Simulation summary

With vdW-DF3-opt1, we obtain for ZnAuPd2 (Fm-3m) a calculated E_gap of 0.00 eV. Calculations on the (100) face of MgBa2P2 (Cmc2_1) (film 8.9 angstroms in thickness) with PET-OMat-S (machine-learned potential) yield a surface formation energy of 0.68 J m⁻². With optB86b-vdW, we obtain for As substituting for Se (site 2 of 5) in Zr2Sn2S3Se5 (P3m1) (1 in 20) (remark: doubtful: the moment doesn't fit the electron count, so bands are partly filled on this k-mesh) a total spin magnetic moment of the cell of 0.556 μB and a maximum atom-resolved spin moment of 0.084 μB. Calculations on the (100) face of Zr3GeO (Cmcm) (film 3.5 angstroms in thickness) with HSE06 yield a calculated E_gap of 0.00 eV. Calculations on Ga3AlCa4As4O4 (Cm) with HISS yield an average electron effective mass of 0.29 m_0. Calculations on the (001) face of K2NiF4-type potassium tetrafluorozincate (film 13.0 angstroms in thickness) with r²SCAN yield a calculated E_gap of 5.02 eV. With TM, we obtain for Al3W2Ge (Amm2) (remark: doubtful: it includes the strain energy of another functional's geometry) a formation energy per atom of -0.03 eV per atom. With optB88-vdW, we obtain for Zr4GaN3 (P63/mmc) a DOS within ~0.4 eV of EF of 0.272 states/eV per atom. Calculations on the (100) face of Ir3MoTi4 (I4/mmm) (film 4.4 angstroms in thickness) with GGA-PBEsol yield a surface formation energy of 2.40 J m⁻². With HSE06, we obtain for Ta5Nb3C8 (P4/mmm) a DOS within ~0.4 eV of EF of 0.275 states/eV per atom. Experiment gives GeO2 (rutile, P42/mnm) a band gap of 4.68 eV (10 K, optical absorption). With HISS, we obtain for alpha-cristobalite GeO2 (P41212) a calculated largest eigenvalue gap in the neighborhood of the Fermi level of 6.575 eV and a calculated HOMO-LUMO gap of 6.575 eV. Calculations on the (11-20) face of Sn3P4 (R-3m) (film 8.2 angstroms in thickness) with HISS yield a calculated lowest direct bandgap of 0.457 eV. Calculations on a Cu dopant on a Zn site (CuZn) (site 1 of 4) in Zn8MoTa3 (P3m1) (1-in-24 replacement) with HISS yield a DOS within ~0.4 eV of EF of 0.270 states/eV per atom. Calculations on neutral antisite C on the N sublattice (CN) in Nb2CN (P-6m2) (32-atom host supercell) with r²SCAN yield a DOS within ~0.4 eV of EF of 0.402 states/eV per atom. With r²SCAN, we obtain for RbCl2F (Cm) a calculated E_gap of 3.18 eV. With PET-OMat-S (machine-learned potential), we obtain for Rh4Sc5La (P4/mmm) a minimum optical phonon frequency ω_min at the Γ point (imaginary modes negative) of 44.93 cm^-1. With GGA-PBEsol, we obtain for a Ba dopant on a Cs site (BaCs) in GdCsS2 (R-3m) (1-in-7 replacement) a ΔE_sub of -0.43 eV. With r²SCAN+D3(BJ), we obtain for Sb2SeTe2 (P2/m) a formation energy per atom of -0.16 eV per atom. Calculations on Cu substituting for Co in TiCoNiZn (I-4m2) (1 in 8) with r²SCAN yield an a of 3.896 angstrom, a lattice parameter c of 6.394 angstrom, an average nearest-neighbor distance at the 12-coordinate dopant site of 2.618 angstrom and a volume change per atom of 0.679 %. With r²SCAN+rVV10, we obtain for an Ir dopant on a Cu site (IrCu) in tetragonal spinel GeCu2O4 (1-in-8 replacement) a total spin magnetic moment of the cell of 0.000 μB and a maximum atom-resolved spin moment of 0.686 μB. With GGA-PBEsol, we obtain for AuCs2As (Cmcm) an average electron effective mass of 0.38 m_0. Calculations on LaBiIn2O6 (Pmn21) with r²SCAN-L (remark: doubtful: it includes the strain energy of another functional's geometry) yield a formation energy per atom of -2.14 eV per atom. With LDA, we obtain for InZnScY (F-43m) a DOS within ~0.2 eV of EF of 0.804 states/eV per atom and a mean Fermi speed of 2.797 10⁵ m/s. Calculations on the (010) face of tungsten diarsenide (WAs2) (C2/m) (film 4.9 angstroms in thickness) with HSE06 yield a WF of 4.88 eV.